Crystal  Space group  System  Functional  Result  expt.
ordered Mg$_{0.5}$Zn$_{0.5}$O  Cm, monoclinic  +1.5% uniaxial strain along [100]  GGA-PBE  m$_{e}$* 0.26 mₑ  -
NiPtSi$_{2}$  Pmc2$_{1}$, orthorhombic  -1% biaxial strain in the (010) plane  PET-OMat-S (machine-learned potential)  volume per atom 13.6 Å³ per atom  -
Pt  -  -0.8% biaxial strain in the (001) plane  GGA-PBEsol  electronic DOS in a window of about ±0.2 eV centered on the Fermi energy 1.763 states/eV per atom; mean carrier speed at the Fermi energy 4.333 10⁵ m/s; E$_{strain}$ 1.702 meV atom⁻¹; mean biaxial stress (tension positive) -2.286 GPa  -
SnPbO$_{3}$  Pca2$_{1}$, orthorhombic  -  MACE-MPA-0 (machine-learned potential)  volume per atom 16.1 Å³ per atom  SnPbO3 (Fd-3m): volume = 15.39 Å³/atom (diffraction)